| Compound | Space group | System | Theory | Remark | Result | measured |
|---|---|---|---|---|---|---|
| trigonal WTa3SSe7 | P3m1 | - | r2SCAN | - | calculated band-gap energy 0.00 eV | - |
| rhombohedral TiRuO3 | R3c | -1% isotropic strain within the (0001) plane | r2SCAN | - | cell volume per atom 10.2 Å^3/atom | - |
| tetragonal NaScO2 | I41/amd | - | PBE | - | cell volume per atom 11.7 Å^3/atom | NaScO2 (R-3m): volume = 11.77 Å³/atom (diffraction) |
| CaIrO3-type gallia | Cmcm | - | WC | doubtful: the pseudopotential, basis or grid may have caused an error | E_f -1.71 eV/atom | Ga2O3 (C2/m): formation enthalpy = -259.9 kcal/mol (298 K) |
| trigonal Ni3AuIn2 | P-3m1 | - | PBE | - | calculated band-gap energy 0.00 eV | - |
| rhombohedral PbHgTe2 | R-3m | - | PBE | - | cell volume per atom 32.3 Å^3/atom | - |
| hexagonal MoIr9 | P-6m2 | - | PET-OMat-S (machine-learned potential) | without LO-TO splitting | highest-frequency Γ mode without LO–TO splitting 235 cm-1 | - |
| tetragonal SrTiO3 | I4/mcm | -1% biaxial strain in the (001) plane | PBE0 | - | calculated band-gap energy 4.14 eV | unstrained SrTiO3 (perovskite, I4/mcm): band gap = 3.22 eV (single crystal, 8 K, photoluminescence) |
| TiSSe | - | 2D form, biaxially strained in plane by +3% | PBEsol | without LO-TO splitting | highest-frequency Γ mode without LO–TO splitting 345 cm-1 | - |
| chalcopyrite MgSiP2 | I-42d | +1.6% uniaxial strain along [001], other dimensions held | HSE06@PBE | - | calculated Eg^dir 2.034 eV | unstrained MgSiP2 (chalcopyrite, I-42d): band gap = 2.03 eV (298 K, pseudodirect, E perpendicular to c, photoconductivity) |
| CaAu2O4 | I41/a | - | PW91 | - | cell volume per atom 13.3 Å^3/atom | volume = 12.86 Å³/atom (diffraction) |
| monoclinic Mg5Zn | P2/m | - | PBE | - | E_f 0.00 eV/atom | - |
| trigonal LiAgB2C2 | P-3m1 | - | r2SCAN | - | cell volume per atom 8.8 Å^3/atom | - |
| tetragonal HfSnO4 | P-4m2 | - | PW91 | - | calculated band-gap energy 1.46 eV | - |
| trigonal Pb2CdCl6 | P3m1 | - | LDA | - | second-order elastic constant C13 17.54 GPa; second-order elastic constant C33 25.02 GPa; second-order elastic constant C44 10.38 GPa | - |
| cubic SrSnNbTiO6 | F-43m | +1.5% isotropic strain within the (001) plane | PET-OMAD-S (machine-learned potential) | - | energy relative to the unstrained structure 6.105 meV/atom; mean in-plane stress σ∥ (positive = tensile) 5.124 GPa | - |
| monoclinic NiSnOF5 | C2/m | - | PBE+U | - | cell volume per atom 13.1 Å^3/atom | - |
| orthorhombic HfWO4 | Cmmm | - | LAK | - | density of states within about 0.2 eV of the Fermi energy 0.740 states/eV per atom | - |
| tetragonal SnSi4Ge5 | I-4 | -1% uniaxial deformation along [100] | PBEsol | - | hole effective mass (harmonic mean over directions) 0.126 m0; energy relative to the unstrained structure 0.769 meV/atom; tension-positive uniaxial stress -1.053 GPa | - |
| monoclinic Pt4SiGe3 | Pm | - | revPBE | - | density of states within about 0.2 eV of the Fermi energy 0.252 states/eV per atom | - |
| orthorhombic CoNiGeSi | Pmn21 | - | PBE | doubtful: it includes the strain energy of another functional's geometry | E_f -0.38 eV/atom | - |
| monoclinic In5PAs4 | Cm | -3% isotropic strain within the (001) plane | AM05 | - | cell volume per atom 27.3 Å^3/atom | - |
| orthorhombic ScGaTa2O8 | Imm2 | P = 7.5 GPa | PET-OMat-S (machine-learned potential) | - | cell volume per atom 11.3 Å^3/atom | - |
| monoclinic CaMgCl4 | C2/m | ordering with C2/m symmetry, 50% of pairs unlike | LDA | doubtful: it includes the strain energy of another functional's geometry | E − E(P-3m1 ordering) -9.199 meV/atom | - |